Compound; Space group; Case; Method; B0 [GPa]; measured
orthorhombic strontium chlorite; Ccce, #68; -; r²SCAN+rVV10; 33; -
NbMo2N2; P63/mmc; no spin; DFT-r2SCAN; 328; -
tetragonal Be4NpN4; I4/m, #87; -; DFT-r2SCAN; 215; -
tetragonal LaNi4B4; P42/n, #86; -; DFT-PBE; 182; -
monoclinic Pd7Ga3; C2/m, #12; -; DFT-PBE; 152; -
tetragonal TiVIn2; P4/mmm, #123; non-spin-polarized; DFT-r2SCAN; 117; -
VCoGe; Pnma; -; DFT-r2SCAN; 160; -
rhombohedral GdTi3Ni3Sn4; R3m, #160; -; DFT-r2SCAN; 107; -
tetragonal LiTi4O5; I4/m, #87; -; DFT-r2SCAN; 217; -
trigonal Lu2HgTe4; P-3m1, #164; -; r²SCAN+rVV10; 30; -
double perovskite LiPr2OsO6; -; -; DFT-r2SCAN; 116; -
tetragonal Co2Ni2Be; I4/mmm, #139; -; DFT-r2SCAN; 208; -
α-bismuth(III) oxide; -; -; r²SCAN+rVV10; 68; bulk modulus 85.4 GPa (alpha, monoclinic, powder, 300 K, high-pressure synchrotron XRD)
orthorhombic YScS3; Pnma, #62; -; DFT-r2SCAN; 81; -
LiRhBe; P4/nmm; -; DFT-r2SCAN; 58; -
tetragonal YOCl; P4/nmm; -; r²SCAN+rVV10; 88; -
tetragonal Mn3Ni4Al; P4/mmm, #123; -; DFT-r2SCAN; 159; -
triclinic Rb2Tl8S5; P1, #1; -; r²SCAN+rVV10; 20; -
triclinic tungsten oxytrichloride; P-1, #2; -; r²SCAN+rVV10; 20; -
ZrB; Pnma; -; DFT-PBE; 171; -
tetragonal YCu2C2; I4/mmm, #139; -; DFT-r2SCAN; 98; -
ScPtGa4; Cmcm; -; DFT-r2SCAN; 107; -
trigonal PtSeS; P3m1, #156; -; r²SCAN+rVV10; 49; -
tetragonal AgCuI2; P-4m2, #115; -; r²SCAN+rVV10; 39; -
tetragonal Cr5ReSi2; P-4m2, #115; -; DFT-r2SCAN; 179; -
monoclinic Co3BO6; P21, #4; non-spin-polarized; r²SCAN+U; 248; -
orthorhombic tungsten(VI) oxide; I222, #23; -; r²SCAN+rVV10; 53; WO3 (P21/c): bulk modulus 27 GPa
orthorhombic MgTa2S4; Pnnm, #58; -; DFT-r2SCAN; 91; -
orthorhombic Zr3Co3Ga2Si; Amm2, #38; -; DFT-PBE; 153; -
hexagonal ScNiAl; P-62m, #189; non-spin-polarized; DFT-r2SCAN; 117; -
trigonal Dy2GeI2; P-3m1, #164; -; r²SCAN+rVV10; 29; -
Ba2TiMoO6; I4/mmm; -; r²SCAN+U; 177; -